Simulation summary

Compound, Symmetry, System, Theory, Remark, Result, experimental value
hcp Fe, P63/mmc, spins up-up-down, r²SCAN, -, calculated band gap 0.00 eV, "Fe (Im-3m): band gap = 0 eV (a metal, no gap)"
AlBN2, R3m, -, PET-OMAD-S (machine-learned potential), -, formation energy -1.06 eV/atom, -
As2GaIn4P3, Imm2, -, r²SCAN, -, hole mass (harmonic mean over directions) 0.130 m_e, -
Fe4NiPt4, I4/mmm, -, LDA, -, density of states within about 0.2 eV of the Fermi level 1.161 states/eV per atom; spin polarisation near the Fermi level -37.58 %; largest spin moment on one atom 2.693 μB, -
SnTi3, Pmmn, "uniaxial ε_[001] = +2%, ε⊥ = 0", r²SCAN, -, "density of states within about 0.2 eV of the Fermi level 1.069 states/eV per atom; energy relative to the unstrained cell 4.126 meV/atom; uniaxial stress, positive in tension 4.092 GPa", -
CrNi3, Pmmm, -, MEAM (force field), -, volume 11.1 Å³/atom, -
Fe3PW2, P6_3/mmc, -, PBEsol+DMFT, -, largest lasting moment of a d shell in the paramagnet 0.505 μB; largest instantaneous moment of a d shell 1.797 μB; mass enhancement of the quasiparticles 1.527, -
CsHI2, I4/mcm, "ε_[100] = -1.5%, uniaxial", GGA-PBEsol, -, calculated smallest direct gap 3.831 eV, -
PdRb2SSe, C2/m, C2/m atomic arrangement with 50% mixed pairs, r2SCANh, -, calculated band gap 1.91 eV, -
As2HfNi2, I4/mmm, -, r²SCAN, -, density 10.01 g/cm³; mean distance to the nearest neighbour 2.443 Å; lattice constant a 3.632 Å; lattice constant c 11.22 Å; mean distance from the Hf site to its 16 nearest neighbours 3.120 Å, -
Ag5F4I, I4/m, +0.75% biaxial strain in the (001) plane, HSE, -, volume 18.2 Å³/atom, -
As4La8PSb3, I4/mmm, "ε_[001] = +1.5%, uniaxial", PBE0, -, calculated smallest direct gap 0.484 eV, -
rhodochrosite (manganese(II) carbonate), -, "ε_[0001] = -1%, uniaxial", r²SCAN, -, lattice constant a 4.787 Å; lattice constant c 15.36 Å; density 3.758 g/cm³; mean distance to the nearest neighbour 1.470 Å; shortest distance from O to its first shell of neighbours 1.291 Å; longest distance from O to its first shell of neighbours 1.291 Å, "unstrained MnCO3 (calcite structure, R-3c): a = 4.776, c = 15.69 Å (powder, 300 K, energy-dispersive XRD); unstrained MnCO3 (hexagonal, R-3c): density = 3.7 g/cm³ (298 K)"
W2S3Se, R3m, -2.4% biaxial strain in the (0001) plane, r2SCAN+D3(BJ), -, volume 17.9 Å³/atom, -
AlGa7Se5Te3, P3m1, (0001)-plane biaxial strain: +0.75%, HSE06+D3(BJ), -, calculated band gap 1.20 eV, -
O8SiSn6, F-43m, -, r²SCAN, -, volume 18.5 Å³/atom, O8SiSn6 (P63mc): volume = 18.77 Å³/atom (diffraction)
CdLi2SiTe4, I-42m, "ε_[001] = -0.75%, uniaxial", r²SCAN, -, calculated smallest direct gap 1.673 eV, -
Ag3Co4, R-3m, -, BEEF-vdW, -, calculated band gap 0.00 eV, -
N4S3SeSr10, P1, (010)-plane biaxial strain: -2%, AM05, -, hole mass (harmonic mean over directions) 1.802 m_e, -
HgMg2O3, P2/m, -, WC, -, formation energy -1.96 eV/atom, -
Ca2Cr2Cu2S5Te, Pm, -, HSE, doubtful, electron effective mass 0.68 m_e, -
F7K3Mg2, I4/mmm, "(001) biaxial strain, ε∥ = -3%, ε⊥ = 0", HSE, -, calculated band gap 9.48 eV, -
Ta3Ir2PdGaAlIn, Pm, "+1.5% uniaxial strain along [001], other dimensions held", GGA-PBEsol, -, "density of states within about 0.2 eV of the Fermi level 0.456 states/eV per atom; energy relative to the unstrained cell 3.332 meV/atom; uniaxial stress, positive in tension 4.707 GPa", -
Bi2O6Ra, P-31m, -, GGA-PBEsol, -, formation energy -1.44 eV/atom, -
CdP4SeTl4, R3m, "ε_[1-100] = +2.4%, uniaxial", r²SCAN, -, mean transverse strain -0.668 %, -
VNi7Ge2, I4/mmm, -, GGA-PBEsol, -, formation energy -0.22 eV/atom, -
C17H10N5O8Se4, P-1, -, HSE06+D3(BJ), doubtful: it includes the strain energy of another functional's geometry, formation energy -0.04 eV/atom, -
GeInS3, C2/m, at 0.5 GPa, mBJ, -, calculated band gap 1.34 eV, -
Cd8SeTe7, Fmm2, -, GGA-PBEsol, -, volume 33.5 Å³/atom, -
AgS2Tm, R-3m, -, PBEsol+SOC, -, magnetic moment 0.40 μB/atom, -
Al3O7P, R3m, -, GW (G0W0 from HSE06), -, calculated band gap 8.87 eV, -
niobium(V) oxide (Nb2O5), P-1, at 12 GPa, GW (G0W0 from HSE06), -, calculated smallest direct gap 3.853 eV, "Nb2O5 (orthorhombic, Pbam) at ambient pressure: band gap = 3.5 eV"